Calculated properties

With DFT (PBE), we obtain for Al in Fm-3m (-2% uniaxial strain along [001]) a mean density of states in a window of roughly ±0.2 eV centred on E_F of 0.409 states/eV per atom, an avg. Fermi velocity v_F of 14.37 10⁵ m/s, a Drude plasma energy ħω_p averaged over directions of 12.41 eV, a ħω_p,ab of 12.49 eV, an intraband plasma frequency ω_p (E ∥ c) of 12.26 eV and a bulk resistivity × MFP, directional mean of 5.104 10⁻¹⁶ Ω m². In experiments on unstrained Al (Fm-3m), the plasma energy is 14.98 eV, the plasma energy is 14.76 eV (Drude fit to measurements, epsilon infinity taken as 1) and the product of resistivity and mean free path is 7.6 10⁻¹⁶ Ω m² (single crystal, by Fuchs' model, residual resistivity against thickness).